First-principles data

With hybrid DFT (HSE06), we obtain for RaSrO4 (space group C2/m) (at 12 GPa) (remark: doubtful) a directional harmonic mean hole mass ⟨1/m_h*⟩⁻¹ of 2.554 m_0.

Calculations on RhSn (space group Pm-3m) with hybrid DFT (HSE06) (remark: doubtful: it includes the strain energy of another functional's geometry) yield an energy difference ΔE with respect to the P213 phase of 163.2 meV/atom.

With DFT (PBEsol), we obtain for ZnPt2 (space group P63/mmc) (remark: without LO-TO splitting) a highest optical phonon frequency at Γ of 220 cm^-1.

With HSE06+D3, we obtain for SrBi2O4 (space group R-3m) a computed E_g of 3.3 eV.

Calculations on C28H24N2O4S4 (space group P-1) (at p = 2 GPa) with HLE16 yield an average electron effective mass of 1.99 m_0.

With DFT (r2SCAN), we obtain for NiVO4 (space group P2/c) (at 6 GPa) a lattice parameter along the a axis of 4.263 Å, a cell length b of 5.326 Å, a unit cell dimension c of 4.761 Å, a calculated density of 5.336 g/cm³, an average nearest-neighbor distance ⟨d_NN⟩ of 1.817 Å and a minimum distance from O to its nearest neighbors of 1.774 Å.

With DFT (PBEsol), we obtain for Al5Ag2Ti (space group I4/mmm) an average DOS within approximately ±0.2 eV of the Fermi level of 0.253 states/eV per atom, a G_Hill of 61.71 GPa, a Young's modulus (Voigt–Reuss–Hill average) of 155.7 GPa, a C11 of 188.1 GPa, a C12 of 75.04 GPa and a C13 of 79.81 GPa.

Calculations on krypton (space group P63/mmc) (at p = 1 GPa) with HSE06+D3 yield a computed lowest direct bandgap of 8.753 eV and a directional harmonic mean hole mass ⟨1/m_h*⟩⁻¹ of 1.882 m_0. In experiments on Kr (solid, Fm-3m) at ambient pressure, the band gap is 11.6 eV (single crystal).

With DFT (r2SCAN), we obtain for Ni5Ba6O15 (space group R32) (at p = 9 GPa) a net spin moment of 0.1 μ_B/atom.

With DFT (PBEsol), we obtain for NiAu2Cr (space group I-4m2) (uniaxially strained by -2.4% along [110]) a net spin moment of 0.0 μ_B/atom.

With BEEF-vdW, we obtain for Ru2MgCa2 (space group Immm) a cell volume per atom of 22 Å3/atom.

With CHGNet 0.3.0 (machine-learned potential), we obtain for dizirconium silicide (space group I4/mcm) (uniaxially strained by +2.4% along [110]) a cell volume per atom of 20 Å3/atom. Experimentally, unstrained Zr2Si (I4/mcm) has a volume of 19.29 Å³/atom (diffraction).

Calculations on C4H12Si (space group Pnma) (at p = 8 GPa) with HSE06+D3 yield a computed lowest direct bandgap of 7.891 eV.

Calculations on Pd5Mo3 (space group Pmm2) with DFT (r2SCAN) yield an average DOS within approximately ±0.2 eV of the Fermi level of 0.726 states/eV per atom.

Calculations on Co3Mn (space group P63/mmc) with DFT (PBEsol) yield a cell volume per atom of 10 Å3/atom.

With DFT (r2SCAN), we obtain for Al2GaN3 (space group Amm2) a cell volume per atom of 10 Å3/atom.

Calculations on Ni3CoSe4 (space group P-43m) (ε_biax = -1% in the (110) plane) with DFT (PBEsol) yield a calculated density of 6.529 g/cm³, an average nearest-neighbor distance ⟨d_NN⟩ of 2.286 Å, a minimum distance from Se to its nearest neighbors of 2.277 Å, a longest Se–X distance (X = first-shell neighbor) of 2.338 Å and an out-of-plane strain ε_⊥ for the (110) orientation of 0.925 %.

Calculations on Pb2CPNIBr (space group Pm) with MACE-MPA-0 (machine-learned potential) yield a cell volume per atom of 30 Å3/atom.

Calculations on ZnPt2Ge2 (space group P-3m1) (at p = 8 GPa) with HSEsol yield a computed E_g of 0.0 eV.

With LAK, we obtain for Ir6WTa (space group P-6m2) (ε_biax = +2% in the (0001) plane) a computed E_g of 0.0 eV.

Calculations on ordered ZnSi0.75Ge0.25O3 (space group P-1) (at p = 7.5 GPa) with DFT (r2SCAN) yield a cell volume per atom of 8 Å3/atom.

Calculations on CrHf3Ta2N6 (space group C2/m) (in the Ta2W3CrN6 lattice) with DFT (r2SCAN) yield an average nearest-neighbor distance ⟨d_NN⟩ of 2.122 Å and an avg. NN distance at the Hf site (6 neighbors) of 2.241 Å.

With SevenNet-0 (machine-learned potential), we obtain for ordered Sr0.5Ca0.5CuF4 (space group I422) a cell volume per atom of 14 Å3/atom.

Calculations on Pr2Zr2O5S2 (space group I4/mmm) (at 7.5 GPa) with DFT (PBEsol) yield a lattice parameter along the a axis of 3.889 Å, a unit cell dimension c of 23.51 Å, a calculated density of 5.683 g/cm³, an average nearest-neighbor distance ⟨d_NN⟩ of 2.228 Å, a minimum distance from S to its nearest neighbors of 2.788 Å and a longest S–X distance (X = first-shell neighbor) of 3.408 Å.